Simulation summary

Compound, Symmetry, Theory, Remark, Highest optical phonon frequency at Γ [1/cm], experiment
In2GaAs3, I-4m2, DFT (PBE), without LO-TO splitting, 235, -
tetragonal PtCu, "P4/mmm, No. 123", DFT (PBEsol), without LO-TO splitting, 240, -
Fe2Mn3, I4/mmm, PET-OMat-S (machine-learned potential), not the ground state; without LO-TO splitting, 269, -
monoclinic carbon dioxide (CO2), "C2, No. 5", DFT (PBEsol), without LO-TO splitting, 1291, "CO2 (alpha-CO2 (cubic), Pa-3): highest zone-centre phonon 2344 cm⁻¹ (film, 65 K, infrared transmission spectroscopy)"